Simulation summary

monoclinic LiMn$_{3}$O$_{6}$ (C2/m, No. 12) / r2SCAN / cell volume per atom: 11 Å3/atom
rhombohedral LiYTi$_{2}$O$_{6}$ (R3, No. 146), on the lattice of LiScTi2O6 / r2SCAN (remark: doubtful) / electron effective mass: 2.28 m0
W2GaC (R3m) / r2SCAN / formation energy: 0.1 eV per atom
hexagonal Cr$_{2}$MoVN$_{4}$ (P-6m2, No. 187), -0.75% biaxial strain in the (0001) plane / r2SCAN / out-of-plane strain normal to (0001): 0.358 %
Rh7Ag (Fm-3m), +2.4% biaxial strain in the (001) plane / r2SCAN / cell volume per atom: 14 Å3/atom
orthorhombic STe$_{2}$ (Fmm2, No. 42) / LDA (remark: doubtful) / density of states within about 0.4 eV of the Fermi energy: 0.360 states/eV per atom
hexagonal InGaS$_{3}$ (P6$_{1}$, No. 169), at 1.5 GPa / r2SCAN (remark: doubtful: two programs disagree under PBEsol) / reciprocal of the direction-averaged inverse hole effective mass: 2.800 m0
triclinic SrCaTi$_{4}$O$_{10}$ (P1, No. 1), on the lattice of SrCaGe4O10 / HSE06 / calculated minimum direct band gap: 4.631 eV
rhombohedral Ba$_{2}$LaTaO$_{6}$ (R-3, No. 148), at 6 GPa / HSE06@PBE / calculated E$_{g}$: 5.4 eV
rhombohedral YScCO (R-3m, No. 166) / SevenNet-0 (machine-learned potential) / lowest Γ-point phonon frequency excluding acoustic modes (imaginary reported as negative): 70.90 cm⁻¹
tetragonal Ti$_{6}$MoCu (I4/mmm, No. 139) / LDA / calculated E$_{g}$: 0.0 eV
trigonal Ta$_{2}$SiSeTe (P3m1, No. 156), -2% uniaxial strain along [1-100] / rev-vdW-DF2 / cell volume per atom: 21 Å3/atom
hexagonal Ti$_{6}$CoS$_{2}$ (P-62m, No. 189), +1.8% shear strain between [0001] and [1-100] / PBEsol / density of states within about 0.2 eV of the Fermi energy: 0.673 states/eV per atom / E$_{strain}$: 1.407 meV per atom / shearing stress (τ): 1.788 GPa
cubic HfFe$_{2}$Al (Pm-3m, No. 221) / PET-OMat-S (machine-learned potential) / cell volume per atom: 14 Å3/atom
gamma-titanium aluminide / r2SCAN / cell volume per atom: 16 Å3/atom
Ti4ZnRh (P4/nmm), at 8 GPa / r2SCAN / relative change in volume ΔV/V$_{0}$: -4.873 %
Co2Pd3Ni4 (C2/m) / EAM (force field) / cell volume per atom: 12 Å3/atom
C2H6Zn (P21/c), at 2 GPa / LDA (remark: doubtful) / reciprocal of the direction-averaged inverse hole effective mass: 1.930 m0
tetragonal V$_{3}$PdCu (I4mm, No. 107), -1.5% biaxial strain in the (001) plane / PBEsol / density of states within about 0.2 eV of the Fermi energy: 0.906 states/eV per atom / E$_{strain}$: 4.622 meV per atom / mean in-plane stress (negative in compression): -3.424 GPa
Rb2FeF5 (P4/mmm), -1.5% uniaxial strain along [001] / HSE06 / mean strain normal to the load axis: 0.445 %
Nb$_{6}$Fe$_{7}$ mu phase / HSE06 / density of states within about 0.4 eV of the Fermi energy: 0.549 states/eV per atom / spin polarisation in the vicinity of the Fermi level: 39.44 % / largest on-site spin moment: 3.097 μ_B
rock-salt indium arsenide / LDA (remark: without LO-TO splitting) / maximum zone-center phonon frequency (no LO-TO splitting): 129 cm⁻¹ [expt.: InAs (zinc blende, F-43m): highest zone-centre phonon = 217.3 cm⁻¹ (300 K, Raman)]
Fe4CoSb4 (I4/m) / PBEsol / formation energy: 0.0 eV per atom
tetragonal barium manganese arsenide (I4/mmm, No. 139) / PBEsol / cell volume per atom: 21 Å3/atom